First-principles data

crystal; space group; case; method; remark; result; expt.
TaW₂ intermetallic; I4/mmm, #139; -; GGA-PBEsol; -; incompressibility 285 GPa; -
rock-salt HfN; -; -; GGA-PBEsol; -; incompressibility 292 GPa; bulk modulus = 260 GPa
ordered Ti₀.₅Zr₀.₅N; P6̄m2, #187; lattice fixed to that of HfZrN₂; GGA-PBE; doubtful; average band velocity magnitude at E_F 3.730 10⁵ m/s; -
WC-type MoC; -; -; DFT-LDA; -; E_f -0.24 eV per atom; formation enthalpy = -8.4 kJ/mol (simple hexagonal, 298 K)
wurtzite ZnTe; P63mc; -; HSE06@PBE; -; calculated smallest valence-to-conduction band gap at the same k-point 2.245 eV; ZnTe (P63mc): band gap = 2.3 eV (nanostructure, micro-photoluminescence of single nanowires at room temperature)
zinc-blende BeSe; F-43m; -2.4% uniaxial strain along [110]; SCAN; -; mean atomic volume 16.9 A^3/atom; -
TiSiC2; P3m1; +1% uniaxial strain along [1-100]; r2SCAN meta-GGA; -; "unit-cell edge length a 3.260 Å; lattice parameter c 5.119 Å; density ρ 3.544 g cm⁻³; average nearest-neighbor distance 1.916 Å; minimum distance from Ti to its nearest neighbors 1.975 Å; d_max from Ti to its first coordination shell 2.116 Å"; -
ZB GaAs; -; (001) plane strained biaxially by -4.5%, remaining dimensions unchanged; PBE+D3; -; calculated energy band gap 1.11 eV; unstrained GaAs (zincblende, F-43m): band gap = 1.42 eV (300 K, spectroscopic ellipsometry)
KAsF6; R-3m; -; GGA-PBEsol; -; mean atomic volume 14.4 A^3/atom; volume = 14.11 Å³/atom (diffraction)
perovskite KMgF₃; -; (001) plane strained biaxially by +2.4%, remaining dimensions unchanged; DFT-LDA; -; calculated smallest valence-to-conduction band gap at the same k-point 6.904 eV; -
Li; Im-3m; at 0.5 GPa; r2SCAN meta-GGA; -; "electronic DOS in a window of about ±0.2 eV centered on the Fermi energy 0.433 states/eV per atom; average band velocity magnitude at E_F 9.289 10⁵ m/s; Drude plasma energy ħω_p averaged over directions 7.044 eV; product of resistivity and electron mean free path, averaged over directions 9.440 10⁻¹⁶ Ω m²"; Li (Im-3m) at ambient pressure: plasma energy = 6.4 eV (by fitting optical data)
hexagonal close-packed Re; -; -; PET-MAD-S 1.6 (machine-learned potential); -; mean atomic volume 14.7 A^3/atom; volume = 14.71 Å³/atom (diffraction)
cubic K3Bi; Fm-3m; -; DFT-LDA; -; calculated energy band gap 0.45 eV; -
platinum silicide (Pt₂Si); I4/mmm, #139; -; DFT-LDA; -; mean atomic volume 15.1 A^3/atom; volume = 15.49 Å³/atom (diffraction)
NbIn intermetallic; Pm3̄m, #221; -; PET-OMAD-S (machine-learned potential); -; mean atomic volume 19.1 A^3/atom; -
normal spinel Mg₂SnO₄; -; -; GGA-PBE; doubtful; reciprocal of the direction-averaged inverse hole effective mass 0.727 m₀; -
rock-salt SrS; -; (001) plane strained biaxially by +3.6%, remaining dimensions unchanged; GW (G0W0@LDA); -; calculated smallest valence-to-conduction band gap at the same k-point 4.680 eV; unstrained SrS (NaCl type, Fm-3m): smallest direct gap = 4.83 eV (single crystal, 2 K, direct gap at X point)
Nowotny–Juza LiMgAs; -; -; PET-OMAD-S (machine-learned potential); -; "Poisson's ratio (Hill) 0.229; speed of sound (longitudinal, polycrystalline) 5.648 km s⁻¹; polycrystalline transverse sound velocity 3.347 km s⁻¹; θ_D^el 410.7 K"; -
InBPSb; R3m, #160; ε_biax = +3% in the (0001) plane; GGA-PBEsol; -; "speed of sound (longitudinal, polycrystalline) 4.828 km s⁻¹; polycrystalline transverse sound velocity 2.892 km s⁻¹; θ_D^el 337.3 K"; -
ordered In₀.₇₅Al₀.₂₅Sb; P4̄3m, #215; -; GGA-PBEsol; -; "estimated Vickers hardness (empirical correlation) 3.376 GPa; speed of sound (longitudinal, polycrystalline) 3.736 km s⁻¹; polycrystalline transverse sound velocity 2.041 km s⁻¹; θ_D^el 210.8 K"; -
TiRuCN; P3m1; -; MACE-MPA-0 (machine-learned potential); -; minimum optical phonon frequency ω_min at the Γ point (imaginary modes negative) -46.84 cm⁻¹; -
NiCuAl₃ intermetallic; P3m1, #156; -; SevenNet-0 (machine-learned potential); -; E_f -0.43 eV per atom; -
titanium tantalum carbide (TiTaC); R3m, #160; -; GGA-PBEsol; -; minimum optical phonon frequency ω_min at the Γ point (imaginary modes negative) 204.5 cm⁻¹; -
Mo₂NbCN₂; I4mm, #107; -; GGA-PBE; -; E_f -0.38 eV per atom; -